DFT results

Formula	Space group	System	Theory	Remark	Result	measured
C14H8O2	P21/c, monoclinic	-	HSE12	-	calculated direct gap E_g,dir 3.933 eV; reciprocal of the direction-averaged inverse hole effective mass 3.414 m_e	-
Al5FeV2	P-4m2, tetragonal	-	GGA-PBEsol	not the ground state	theoretical density 4.372 g/cc; avg. NN distance r_NN 2.608 Å; a 3.686 Å; unit-cell parameter c 8.182 Å; average Al-site bond length (first coordination sphere) 2.764 Å	-
CaS3Si	Pm-3m, cubic	-	r²SCAN	-	calculated E_g 0.00 eV	-
ordered CdS0.25Se0.75	Cmmm, orthorhombic	-	PET-OMat-S (machine-learned potential)	-	E_form -0.48 eV per atom	-
fluorite-type PtSn2	-	+0.75% biaxial strain in the (111) plane	r2SCAN+SOC	-	atomic volume 22.8 Å3/atom	unstrained PtSn2 (Fm-3m): volume = 22.25 Å³/atom (diffraction)
HfZr4MoSi4	P4/m	-	TPSS	doubtful: it includes the strain energy of another functional's geometry	E_form -0.89 eV per atom	-
FrKNaSb	P-3m1	-	B1WC	-	calculated E_g 0.99 eV	-
CoCrF6	R-3, rhombohedral	-	DFT-LDA	-	net magnetization 0.12 μB per atom	-
Mg4MnSTe4	I-4, tetragonal	-	rVV10+SOC	-	net magnetization 0.50 μB per atom	-
Pd3Se4	Fd-3m, cubic	-	GGA-PBEsol	-	ν_VRH 0.430; longitudinal sound speed in the polycrystalline material 4.089 km/s; transverse wave speed c_T in a polycrystalline solid 1.434 km/s; Debye temperature derived from elastic moduli 177.6 K	-
diphosphorus trisulfide	Pnma, orthorhombic	-	PET-OMAD-S+D3(BJ) (machine-learned potential)	-	bulk modulus B 30 GPa	-
PtRhW6	P4/mmm, tetragonal	+1% uniaxial strain along [001]	PET-OMat-S (machine-learned potential)	-	atomic volume 15.8 Å3/atom	-
CdMgNSc	R3m, rhombohedral	-	DFT-LDA	doubtful: it includes the strain energy of another functional's geometry	E_form -0.27 eV per atom	-
AgCd2GaS4	I-42m, tetragonal	-	GGA-PBEsol	-	atomic volume 22.9 Å3/atom	AgCd2GaS4 (Pmn21): volume = 23.30 Å³/atom (293 K, diffraction)
AgHS	Aem2	-	rev-vdW-DF2	-	reciprocal of the direction-averaged inverse hole effective mass 0.532 m_e	-
B2Fe2Ni	P4/mbm, tetragonal	-	GGA-PBEsol	-	net magnetization 0.62 μB per atom	-